ZrO2 (P42/nmc, no. 137) / PBEsol / computed VBM–CBM gap 4.01 eV; vs measured: band gap 5.8 eV (tetragonal)
B1 SrS, +1% uniaxial strain along [001] / HSE03 / computed VBM–CBM gap 3.24 eV; vs measured: unstrained SrS (Fm-3m): band gap 4.32 eV (an indirect gap, at an unstated temperature)
Hg7Pd (Pmm2, no. 25) / LDA / computed VBM–CBM gap 0.00 eV
AlCu2Ag (R-3m, no. 166), at 8 GPa / r²SCAN / computed VBM–CBM gap 0.00 eV
Hg2Zn2Se2TeS (P3m1) / r²SCANh (remark: doubtful: the k-mesh, or the interpolation on it, may be too coarse) / computed VBM–CBM gap 0.24 eV
Mo2W2Se7Te (Cm, no. 8), +0.75% biaxial strain in the (100) plane / r²SCAN+rVV10 / computed VBM–CBM gap 0.91 eV
MnZn4S5 (P3m1) / PBE0 / computed VBM–CBM gap 2.96 eV
In4P2AsSb (Pm) / HSEsol (remark: doubtful: the step to a band edge, which was taken from another method's bands, may not hold here) / computed VBM–CBM gap 0.00 eV
Al2GaN3 (P3m1, no. 156), +3% uniaxial strain along [0001], other dimensions held / HSE06@PBE / computed VBM–CBM gap 3.97 eV; vs measured: Al2GaN3 (alloy, P63mc): band gap 4.87 eV (film, optical transmittance and reflectance)
AlBaSiH (P3m1, no. 156), -0.5% biaxial strain in the (0001) plane / HSE06@PBE / computed VBM–CBM gap 1.17 eV
NiBiO3 (R3c, no. 161), -0.8% biaxial strain in the (0001) plane / revPBE / computed VBM–CBM gap 0.00 eV; vs measured: unstrained NiBiO3 (triclinic distorted perovskite, P-1): band gap 1.1 eV (powder, soft X-ray emission and absorption)
Sn4S5Se3 (P3m1), +1% biaxial strain in the (0001) plane / HSE03 / computed VBM–CBM gap 0.84 eV; vs measured: unstrained SnS1.25Se0.75 (alloy, P-3m1): optical gap 1.71 eV (300 K, piezoreflectance)
Zr2Au (I4/mmm, no. 139), on the lattice of CuZr2 / RPBE / computed VBM–CBM gap 0.00 eV
Ge3Si (Cm), +6.75% shear strain between [001] and [010] / r²SCAN / computed VBM–CBM gap 0.00 eV
rhombohedral Al4C3 (R-3m), +3% biaxial strain in the (0001) plane / r²SCAN / computed VBM–CBM gap 1.62 eV; vs measured: unstrained Al4C3 (R-3m): band gap 3.0 eV (approximate value)
AgRbI2 (P-3m1, no. 164), at 4 GPa / r²SCAN / computed VBM–CBM gap 2.99 eV
Ga3Ge2 (R-3m, no. 166) / r²SCAN+rVV10 / computed VBM–CBM gap 0.00 eV
Zr2NCl (P-6m2, no. 187), +2.4% biaxial strain in the (0001) plane, other dimensions held / PBE / computed VBM–CBM gap 0.00 eV
1T-TaS2, +1% uniaxial strain along [1-100], other dimensions held / PBEsol / computed VBM–CBM gap 0.00 eV
GaSc3O6 (R3, no. 146), at 4 GPa / LDA / computed VBM–CBM gap 4.41 eV
ZnGeO3 ilmenite, +2% uniaxial strain along [1-100], other dimensions held / PBE / computed VBM–CBM gap 1.90 eV
Sb2Se2Te (R-3m, no. 166) / GW (G₀W₀@PBE) / computed VBM–CBM gap 0.31 eV
GaInSSe (P-6m2, no. 187), +2% biaxial strain in the (0001) plane, other dimensions held / r²SCAN+rVV10 / computed VBM–CBM gap 0.68 eV
PbGeCSi (P3m1, no. 156), -2.4% biaxial strain in the (0001) plane / r²SCAN / computed VBM–CBM gap 0.00 eV